Computed values

As measured, VRh3 (Pm-3m) has a volume of 13.66 Å³/atom (diffraction). At the DFT (r2SCAN) level, VRh3 (space group P63/mmc) shows a mean atomic volume of 13 Å^3/atom.

At the r2SCAN+U level, CaCr2O4 (space group Cmcm) shows an electron DOS mass mde of 8.6 m0, a NC (300 K) of 6.3e+20 per cm³, a separation between the lowest conduction band and the next one of the same spin of 0.00 eV, a hole mass of 6.4 m0, a valence band DOS mass of 7.6 m0 and an effective DOS Nv (T = 300 K) of 5.3e+20 per cm³.

According to DFT (r2SCAN), rhombohedral barium magnesium carbonate (space group R-3, No. 148) has a mn* parallel to the (001) plane of 1.1 m0 and an electron effective mass along c of 0.77 m0.

According to r2SCAN shifted to the HSE06 gap, Li2CaSnF8 (space group I-4) has a static refractive index n(0) of 1.47, a high-frequency relative permittivity of 2.16, a real refractive index (589 nm) of 1.48, a long-wavelength birefringence of 0.011, a birefringence (λ = 589 nm) of 0.012 and an Abbe number of 89.

At the r2SCAN+rVV10 level, monoclinic C7H8ClNO (space group P2_1/c, No. 14) shows an energy above the convex hull of 220 meV per atom, a cohesive energy of 4.76 eV/atom and a calculated density of 1.47 g/cm3.

According to r2SCAN+rVV10 shifted to the HSE06 gap, YAuS2 (space group R-3m) has a refractive index for 589 nm light polarised normal to the c axis of 2.36 and an index of refraction along c at a wavelength of 589 nm of 2.71.

At the DFT (r2SCAN) level, monoclinic Ge4InLa4Rh (space group C2/m, No. 12) shows a rhodium site moment of -0.04 Bohr magnetons.

At the DFT (r2SCAN) level, tetragonal BiEuO8V2 (space group I-4m2, No. 119) shows an electron effective mass along c of 16 m0.

At the DFT (r2SCAN) level, triclinic F3Ge3O4P (space group P1, No. 1) shows a 24 component of the elastic stiffness tensor in Voigt notation of -5.3 GPa, a 25 component of the elastic stiffness tensor in Voigt notation of 0.9 GPa, a 26 component of the elastic stiffness tensor in Voigt notation of -2.0 GPa, a 34 component of the elastic stiffness tensor in Voigt notation of -5.3 GPa, a 35 component of the elastic stiffness tensor in Voigt notation of 0.6 GPa and a 36 component of the elastic stiffness tensor in Voigt notation of 2.4 GPa.

According to r2SCAN+rVV10, C12H16B2CaO6 (space group P-1) has an average Bader charge of Ca of 1.66 e, an average Bader charge of H of 0.25 e, an average Bader charge of B of 2.32 e, an average Bader charge of C of -0.15 e and an average Bader charge of O of -1.41 e.

According to r2SCAN+U, rhombohedral Fe3Ni2O24P6Sn (space group R3, No. 146) has a K0 of 130 GPa.

According to DFT (r2SCAN), rhombohedral Al7Ta6 (space group R-3m, No. 166) has a D(EF) of 0.65 per eV per atom.

According to hybrid DFT (HSE06), tetragonal Ba10Bi4O3 (space group I4/mmm, No. 139) has a calculated band gap of 0.0 eV.

At the DFT (r2SCAN) level, tetragonal AlCa2Si3Zn4 (space group P-4m2, No. 115) shows a color coordinate L* of 76, a redness (a*) of 0.00, a b* (CIELAB color) of -6 and a chroma (C*ab) of 6.

At the DFT (r2SCAN) level, tetragonal Mg4NiPt5 (space group P4/mmm, No. 123) shows a real part of the dielectric function at 633 nm of -9.3 and an imaginary part of the dielectric function at 633 nm of 19.

At the hybrid DFT (HSE06) level, triclinic AuBr2GaI2 (space group P1, No. 1) shows a calculated band gap of 3.3 eV.

According to hybrid DFT (HSE06), MgMnVO4 (space group C2221) has a calculated minimum direct band gap of 2.68 eV.

According to r2SCAN+rVV10 shifted to the HSE06 gap, rhombohedral CeNa3Sc3Se8 (space group R-3m, No. 166) has a calculated E_onset − Eg of 0.43 eV, a direct absorption edge (α = 10 μm⁻¹) of 2.59 eV, an α_direct at λ = 589 nm of 0.15 per μm and an ideal solar cell efficiency for a 0.5 μm thick absorber with direct absorption only of 13.6 %.

According to DFT (r2SCAN), tetragonal IrY5Zn4 (space group P4/mmm, No. 123) has a N(EF) with SOC of 0.74 per eV per atom and a cohesive energy Ec including the spin-orbit interaction of 3.76 eV/atom.

At the r2SCAN+rVV10 level, monoclinic As3BaBePa (space group P2_1/m, No. 11) shows a calculated minimum direct band gap with spin-orbit coupling of 0.97 eV.

At the r2SCAN+rVV10 level, triclinic C16H24MgN2O8 (space group P-1, No. 2) shows a conduction-band effective mass at 19° from [1−10] of 7.8 m0 and a me* at 14° from b of 22 m0.

According to DFT (r2SCAN), monoclinic Cu5PPt6 (space group C2/m, No. 12) has a Fermi-level DOS projected onto Pt 5d orbitals (per eV per Pt atom) of 0.35, a Fermi-level DOS projected onto Cu 3d orbitals (per eV per Cu atom) of 0.19 and a Fermi-level DOS projected onto P 3p orbitals (per eV per P atom) of 0.30.

At the DFT (r2SCAN) level, Cr2MnFeN (space group P4/mmm) shows an occupation n_3d per Cr atom of 5.0, a centroid of the occupied Cr 3d PDOS (EF = 0) of -2.50 eV, an occupation n_3d per Mn atom of 5.5, a centroid of the occupied Mn 3d PDOS (EF = 0) of -3.21 eV, an occupation n_3d per Fe atom of 6.7 and a centroid of the occupied Fe 3d PDOS (EF = 0) of -2.46 eV.

At the DFT (r2SCAN) level, tetragonal Cu3Ge4PtSr2 (space group P-4m2, No. 115) (remark: metallic, and in good metals electrons carry most of the heat) shows a B/G of 2.41, a longitudinal wave speed cL of 4.15 km/s, a S-wave velocity VS of 2.14 km/s, a Debye sound velocity vD of 2.40 km/s, a θD of 269 K and a theoretical minimum κL of 0.66 W m-1 K-1.

At the DFT (r2SCAN) level, rhombohedral In3Na4O8Ru (space group R-3m, No. 166) shows an energy above the convex hull of 37 meV per atom, a cohesive energy of 4.25 eV/atom and a calculated density of 5.75 g/cm3.

According to r2SCAN+rVV10, Ba2PdP (space group P21/m) has a formation energy per atom of -0.9 eV/atom.

At the r2SCAN+rVV10 level, C18H26N6O10 (space group P-1) shows an average Bader charge of C of 0.63 e, an average Bader charge of H of 0.24 e, an average Bader charge of O of -1.24 e and an average Bader charge of N of -0.87 e.

At the DFT (r2SCAN) level, cubic La3Rh6Sb2 (space group Im-3m, No. 229) shows an occupation n_5d per La atom of 2.3, a centroid of the occupied La 5d PDOS (EF = 0) of -2.17 eV, an occupation n_4f per La atom of 0.2, a centroid of the occupied La 4f PDOS (EF = 0) of -1.50 eV, an occupation n_4d per Rh atom of 8.3 and a centroid of the occupied Rh 4d PDOS (EF = 0) of -2.18 eV.

At the hybrid DFT (HSE06) level, orthorhombic ordered HgSe0.75S0.25 (space group Pmn2_1, No. 31) shows a calculated band gap with SOC of 0.00 eV.

According to DFT (r2SCAN), tetragonal As2BaFeRu (space group I-4m2, No. 119) has an electric field gradient Vzz at Ba of -9.13 ×10²¹ V/m², a ηQ(Ba) of 0.02, a magnitude of the Ba quadrupole coupling constant of 52.1 MHz, a highest ν_NQR(Ba) of 26.0 MHz, an electric field gradient Vzz at Fe of 1.38 ×10²¹ V/m² and a ηQ(Fe) of 0.07.

According to DFT (r2SCAN), triclinic C5H5F5O2Zn (space group P-1, No. 2) has a bandgap (r2SCAN, SOC not included) of 3.39 eV.

At the DFT (r2SCAN) level, trigonal CaO6SeV (space group P-31c, No. 163) shows a minimum Se–O interatomic distance of 1.81 Å, a minimum V–O interatomic distance of 1.91 Å and a minimum Ca–O interatomic distance of 2.40 Å.